Cs2Sb [Pnma] (on the r2SCAN+rVV10 structure) was studied in DD-RSH-CAM with spin-orbit coupling, where its calculated band gap E<sub>g</sub> equals 1.1 eV.
MnP-type nickel monosilicide was studied in DFT (r2SCAN), where its formation energy from the elements equals -0.5 eV atom⁻¹. In experiments on NiSi (Pnma), the formation enthalpy is -20.5 kcal/mol (298 K).
RbOs<sub>2</sub>O<sub>6</sub> beta-pyrochlore was studied in HSE06, corrected for spin-orbit coupling, where its formation energy from the elements equals -1.1 eV atom⁻¹.
monoclinic thallium(I) telluride [C2/c] was studied in AM05, where its unit-cell edge length a equals 15.825 Å, its lattice constant b equals 8.964 Å, its lattice parameter c equals 31.383 Å and its interaxial angle β equals 99.22 deg.
Within PBE0, hexagonal In<sub>2</sub>BP<sub>3</sub>O<sub>12</sub> [P6<sub>3</sub>/m] is found to have a calculated band gap E<sub>g</sub> of 6.8 eV.
tetragonal gold(I) iodide [P4<sub>2</sub>/ncm] was studied in DFT (r2SCAN), where its calculated minimum vertical gap between the valence and conduction bands equals 2.26 eV.
rock-salt NbC [Fm-3m] was studied in revPBE+D3, where its formation energy from the elements equals -0.6 eV atom⁻¹. Experiment gives it a formation enthalpy of -33 kcal/mol (NaCl type, 298 K).
Within B3LYP, rock-salt zirconium carbide is found to have a unit-cell edge length a of 4.735 Å. When it is measured, a = 4.686 Å (NaCl type (B1)).
monoclinic Ni<sub>3</sub>Sn<sub>4</sub> [C2/m] was studied in rev-vdW-DF2, where its bulk modulus B<sub>0</sub> equals 103 GPa.
Within vdW-DF-cx, cubic barium iridate [Pm-3m] is found to have a net magnetic moment μ of 0.0 Bohr magnetons per atom. In experiments on BaIrO3 (9-layer polytype, C2/m), the saturation moment per atom is 0.006 μB (5 K, magnetisation).
Hf5Sn3 [P63/mcm] was studied in DFT (PBE), where its formation energy from the elements equals -0.4 eV atom⁻¹.
zircon-type holmium phosphate was studied in AM05, where its modulus of elasticity in shear (isotropic) equals 66.0 GPa, its polycrystalline Young's modulus E equals 172 GPa, its ν (polycrystalline) equals 0.305, its second-order elastic constant C<sub>11</sub> equals 270 GPa, its second-order elastic constant C<sub>12</sub> equals 30.1 GPa and its second-order elastic constant C<sub>13</sub> equals 98.8 GPa. As measured, it has a Young's modulus of 170 GPa (polycrystal, 98% dense) and a Poisson's ratio of 0.299 (polycrystal, 98% dense).
Within MS2, Pd2HfIn [Fm-3m] is found to have a net magnetic moment μ of 0.0 Bohr magnetons per atom.
monoclinic CeMoO<sub>4</sub>Cl [Pc] was studied in DFT (PBEsol) (remark: in its own antiferromagnetic order), where its net magnetic moment μ equals 0.0 Bohr magnetons per atom.
Within revTPSS, rhombohedral RbTi<sub>2</sub>(PO<sub>4</sub>)<sub>3</sub> [R-3c] is found to have a modulus of elasticity in shear (isotropic) of 58.9 GPa, a polycrystalline Young's modulus E of 151 GPa, a ν (polycrystalline) of 0.286, a second-order elastic constant C<sub>11</sub> of 168 GPa, a second-order elastic constant C<sub>12</sub> of 66.3 GPa and a second-order elastic constant C<sub>13</sub> of 100 GPa.
Within DFT (PBEsol), chalcopyrite ZnGeAs2 [I-42d] is found to have a formation energy from the elements of -0.1 eV atom⁻¹. In the lab, ZnGeAs2 (I-42d) shows a formation enthalpy of -73.2 kJ/mol.
Within r²SCANh, CdCl2 [R-3m] is found to have a highest Γ-point phonon frequency including LO-TO splitting of 236 1/cm.
B2 YAg was studied in MS2, where its mean atomic volume equals 24 Å³ per atom. In the lab, it shows a volume of 23.70 Å³/atom (diffraction).
orthorhombic barium magnesium fluoride [Cmc2<sub>1</sub>] was studied in r²SCAN+D4, where its low-frequency dielectric constant equals 10. Measurements on BaMgF4 (Cmc21) find a static permittivity of 10 (film).
Within HSEsol, HgIn2Te4 [I-42m] is found to have a formation energy from the elements of -0.4 eV atom⁻¹.
3C-silicon carbide [F-43m] was studied in rVV10, where its modulus of elasticity in shear (isotropic) equals 189 GPa, its polycrystalline Young's modulus E equals 434 GPa, its ν (polycrystalline) equals 0.148, its second-order elastic constant C<sub>11</sub> equals 382 GPa, its second-order elastic constant C<sub>12</sub> equals 117 GPa and its second-order elastic constant C<sub>13</sub> equals 117 GPa. Experimentally, it has a shear modulus of 168 GPa (β, ZnS type), a Young's modulus of 480 GPa (β (3C), single crystal, whiskers, along whisker axis), a Poisson's ratio of 0.19 (β), a C11 of 390 GPa (cubic) and a C12 of 142 GPa (cubic).
cubic ytterbium dialuminide [Fd-3m] was studied in PET-OMat (a learned potential that was trained on PBE), at its own relaxed structure and not DFT's, where its formation energy from the elements equals -0.5 eV atom⁻¹.
Within r²SCAN+D4, hexagonal W<sub>5</sub>B<sub>21</sub> [P6<sub>3</sub>/m] (remark: in the model cell's axes, which needn't be the real crystal's) is found to have a second-order elastic constant C<sub>11</sub> of 650 GPa, a second-order elastic constant C<sub>12</sub> of 111 GPa, a second-order elastic constant C<sub>13</sub> of 149 GPa, a second-order elastic constant C<sub>33</sub> of 567 GPa, a second-order elastic constant C<sub>44</sub> of 277 GPa and a second-order elastic constant C<sub>66</sub> of 270 GPa.
Within MS2, orthorhombic iron disilicide is found to have a net magnetic moment μ of 0.0 Bohr magnetons per atom.